{"compound": "Na3As-type trirubidium arsenide", "space_group": "#194", "system": "-1% biaxial strain parallel to (0001)", "method": "PBE+D4", "volume per atom [A^3/atom]": 44.1}
{"compound": "HfTi3Si4", "space_group": "#6", "method": "PET-OMat-S (machine-learned potential)", "volume per atom [A^3/atom]": 15.5}
{"compound": "Mn3Co3Ge2", "space_group": "Amm2", "method": "PET-OMat-S (machine-learned potential)", "volume per atom [A^3/atom]": 12.0}
{"compound": "Ga4AlAs5", "space_group": "Imm2", "system": "+0.75% uniaxial strain along [010]", "method": "PBEsol", "volume per atom [A^3/atom]": 23.1}
{"compound": "β-NaS", "space_group": "P63/mmc", "method": "PET-MAD-S 1.6 (machine-learned potential)", "volume per atom [A^3/atom]": 21.9, "expt.": "NaS (R-3m): volume = 26.23 Å³/atom (diffraction)"}
{"compound": "CdIn2SiO6", "space_group": "P4/mmm", "system": "at 8 GPa", "method": "MACE-MPA-0 (machine-learned potential)", "volume per atom [A^3/atom]": 11.6}
{"compound": "TaWMo2", "space_group": "#10", "system": "+1% biaxial strain parallel to (001)", "method": "PBE", "volume per atom [A^3/atom]": 16.6}
{"compound": "Li2AgSn", "space_group": "#216", "system": "external pressure of 20 GPa", "method": "PBEsol+D3(BJ)", "volume per atom [A^3/atom]": 13.2, "expt.": "Li2AgSn (F-43m) at ambient pressure: volume = 17.58 Å³/atom (diffraction)"}
{"compound": "Zr6Co6Ni17", "space_group": "#225", "method": "PBE", "volume per atom [A^3/atom]": 13.0}
{"compound": "Ni4B3", "space_group": "C2/c", "method": "r2SCAN", "volume per atom [A^3/atom]": 8.3, "expt.": "volume = 8.52 Å³/atom (diffraction)"}
{"compound": "hafnium mononitride (HfN)", "space_group": "#194", "method": "LDA", "volume per atom [A^3/atom]": 11.1, "expt.": "HfN (Fm-3m): volume = 11.53 Å³/atom (diffraction)"}
{"compound": "InGaN2", "space_group": "#115", "method": "LDA", "volume per atom [A^3/atom]": 13.0}
{"compound": "CuV2O4", "space_group": "#2", "method": "PBE+U", "volume per atom [A^3/atom]": 11.1}
{"compound": "tetragonal NbRu", "system": "uniaxial [110] strain of +1.2%", "method": "PBE", "volume per atom [A^3/atom]": 16.0, "expt.": "unstrained NbRu (P4/mmm): volume = 15.21 Å³/atom (diffraction)"}
{"compound": "Pb2TiSnO6", "space_group": "#107", "system": "uniaxial [100] strain of +1%", "method": "SevenNet-l3i5 (machine-learned potential)", "volume per atom [A^3/atom]": 13.5}
{"compound": "ilmenite-type zinc tin trioxide", "method": "PBEsol+D3(BJ)", "volume per atom [A^3/atom]": 11.3}
{"compound": "AuSn8Sb", "space_group": "#21", "system": "external pressure of 8 GPa", "method": "PBE", "volume per atom [A^3/atom]": 25.0}
{"compound": "Zr3V2Ge3", "space_group": "#193", "method": "PBE", "volume per atom [A^3/atom]": 17.4}
{"compound": "PbSiC2", "space_group": "#156", "method": "SevenNet-l3i5 (machine-learned potential)", "volume per atom [A^3/atom]": 14.2}
{"compound": "rhombohedral antimony(III) selenide", "method": "PET-OMat-S+D3(BJ) (machine-learned potential)", "volume per atom [A^3/atom]": 26.5, "expt.": "Sb2Se3 (Pnma): volume = 26.92 Å³/atom (diffraction)"}
{"compound": "gamma′-tetracobalt nitride", "system": "uniaxial [111] strain of +1.6%", "method": "PBEsol", "volume per atom [A^3/atom]": 9.9}
{"compound": "AuCu2Sn3", "space_group": "#164", "method": "PBEsol", "volume per atom [A^3/atom]": 19.6}
{"compound": "Mo3Ag", "space_group": "#221", "method": "LDA", "volume per atom [A^3/atom]": 15.0}
{"compound": "V3Mn3Ga2N2", "space_group": "P-4m2", "system": "-1% biaxial strain in the (110) plane", "method": "PBE", "volume per atom [A^3/atom]": 11.5}
{"compound": "Ti3Se2O4", "space_group": "#5", "system": "-1.5% biaxial strain parallel to (001)", "method": "PET-OMat-S (machine-learned potential)", "volume per atom [A^3/atom]": 25.1}
{"compound": "NaLiNb2O6", "space_group": "#146", "system": "+0.75% biaxial strain parallel to (11-20)", "method": "PBEsol", "volume per atom [A^3/atom]": 11.5}
{"compound": "YScAlN3", "space_group": "#44", "method": "PBEsol", "volume per atom [A^3/atom]": 11.4}
{"compound": "CuPt-ordered InGaAs2", "space_group": "#160", "system": "uniaxial [0001] strain of +1%", "method": "SevenNet-0+D3(BJ) (machine-learned potential)", "volume per atom [A^3/atom]": 25.8}
{"compound": "DyNiSb", "space_group": "F-43m", "method": "PBEsol", "volume per atom [A^3/atom]": 20.6, "expt.": "volume = 20.92 Å³/atom (diffraction)"}
{"compound": "GeScInSe4", "space_group": "#119", "method": "PBE", "volume per atom [A^3/atom]": 25.0}
{"compound": "SnGeSb4Te8", "space_group": "#166", "method": "rev-vdW-DF2", "volume per atom [A^3/atom]": 31.9}
{"compound": "La2BiAlO6", "space_group": "#225", "method": "LDA", "volume per atom [A^3/atom]": 13.3}